Task: estimate the DFT-PBE result for a (010)-oriented surface of titanium monosilicide (TiSi) [Cmmm, orthorhombic] (slab thickness = 4.2 Å).
Answer: surface energy σ 1.03 J/m2

Q: What does PBEsol+D3 give for theta-aluminum oxide (100) (slab thickness = 17.4 Å)?
A: The EA is 2.87 eV.
As measured, Al2O3 (phase not stated) has an electron affinity of 1 eV.

Q: What does optB88-vdW give for a neutral Sb interstitial in PdSb2 [Pa-3] (24-atom cell, Pd-rich) (remark: doubtful: it includes the strain energy of another functional's geometry)?
A: The defect formation energy is 5.04 eV.

Task: estimate the hybrid DFT (HSE06) result for a thin film exposing the (001) face of sodium hexafluoroarsenate (NaAsF6) (slab thickness of about 8 Å, indexed in the ordered cell, F atoms nearest the surface replaced with Cl).
Answer: calculated lowest direct band-gap energy E_dir 5.450 eV

Task: estimate the optB88-vdW result for a nanosheet of boron nitride (BN) [Fmm2, orthorhombic] (4 monolayers).
Answer: cleavage energy 0.56 J/m2

Q: What does DFT (r2SCAN) give for BaSrZn2O2S2 (010) [Amm2, orthorhombic] (slab thickness = 3.9 Å)?
A: The surface energy σ is 0.56 J/m2.

Task: estimate the DFT-PBEsol result for MgAl (001) [Fd-3m, cubic] (slab thickness = 4.2 Å) (remark: doubtful).
Answer: near-Fermi-level density of states (DOS, window half-width ≈ 0.2 eV) 0.706 states/eV per atom

Task: estimate the optB88-vdW result for the (010) surface of MgZn2S3 [Cm] (17.2 Å film).
Answer: EA 3.54 eV

Task: estimate the DFT-PBEsol result for the (110) surface of TiNbGe4 [F222] (4.3 Å film).
Answer: ⟨dNN⟩ 2.592 Å, height difference between the highest and lowest nuclei in the film 3.684 Å and shortest interatomic distance 2.550 Å

Q: What does PBE+SOC give for TaNbC2 (110) [P4/mmm, tetragonal] (slab thickness = 8.9 Å) (remark: doubtful)?
A: The near-Fermi-level density of states (DOS, window half-width ≈ 0.2 eV) is 0.413 states/eV per atom.

Task: estimate the PET-OMAD-S (machine-learned potential) result for delafossite PdCoO2 (11-20) [R-3m, rhombohedral] (slab thickness = 8.4 Å).
Answer: surface energy σ 1.72 J/m2

Task: estimate the DFT (r2SCAN) result for TiIrSi2 (010) [P21/m, monoclinic] (slab thickness = 6.0 Å) (remark: doubtful: it includes the strain energy of another functional's geometry).
Answer: surface energy σ 1.46 J/m2

Task: estimate the hybrid DFT (HSE06) result for HfPtS4 [P2/m, monoclinic] (remark: doubtful: the cell's symmetry or starting geometry may have kept it from a lower structure).
Answer: calculated lowest direct band-gap energy E_dir 1.842 eV

Task: estimate the DFT-PBEsol result for Na4SSe (101) [P4/mmm, tetragonal] (slab thickness = 15.3 Å).
Answer: calculated lowest direct band-gap energy E_dir 2.179 eV

Q: What does vdW-DF-cx give for Al2AsP [P-4m2, tetragonal]?
A: The formation energy referenced to the F-43m phases of AlAs and AlP is 7.372 meV per atom.

Q: What does DFT-PBE give for MgNi2In [I4/mmm, tetragonal]?
A: The near-Fermi-level density of states (DOS, window half-width ≈ 0.4 eV) is 0.586 states/eV per atom.

Q: What does r²SCAN+D3(BJ) give for RbBiO2 (001) [C2/c, monoclinic] (slab thickness = 10.1 Å)?
A: The surface energy σ is 0.45 J/m2.

Task: estimate the DFT (r2SCAN) result for the Se_N defect (next to 2 Ru and 4 V) in VRuN [I-4m2, tetragonal] (1 out of 10).
Answer: near-Fermi-level density of states (DOS, window half-width ≈ 0.4 eV) 0.734 states/eV per atom

Q: What does DFT (LDA) give for a neutral Co-on-Hf antisite in C15 HfCo2 [Fd-3m] (24-atom cell)?
A: The near-Fermi-level density of states (DOS, window half-width ≈ 0.4 eV) is 1.499 states/eV per atom, the spin polarisation of the electronic states near the Fermi level is -3.61 %, the total spin moment ms of the cell is 0.779 μB and the largest on-site spin moment is 0.377 μB.

Task: estimate the DFT-PBEsol result for HfTiSi2Ge2 [P2, monoclinic].
Answer: near-Fermi-level density of states (DOS, window half-width ≈ 0.4 eV) 0.339 states/eV per atom

Task: estimate the DFT-PBEsol result for the Ni_Co defect in CoFe [P-3m1, trigonal] (doped with 5.56% nickel and biaxially strained by +1.5% in the (0001) plane) (remark: not the ground state; doubtful: the cells may be in different spin or electronic states, so their differences needn't come from the stated change).
Answer: lattice parameter c 7.703 Å and change in average atomic volume 0.303 %

Task: estimate the PBE+D3(BJ) result for Al4As3P [P-43m, cubic].
Answer: longitudinal wave velocity of the polycrystalline aggregate 6.226 km s⁻¹, speed of sound (shear waves, polycrystal) 3.514 km s⁻¹ and θD from elastic constants 414.7 K

Task: estimate the DFT-PBEsol result for nickel(II) oxide (NiO) [Fm-3m, cubic] (remark: doubtful).
Answer: a 4.110 Å
In the lab, it shows a = 4.177 Å (rock-salt).

Q: What does AM05 give for PdBiSb (001) [P-1, triclinic] (slab thickness = 6.3 Å)?
A: The near-Fermi-level density of states (DOS, window half-width ≈ 0.2 eV) is 0.530 states/eV per atom.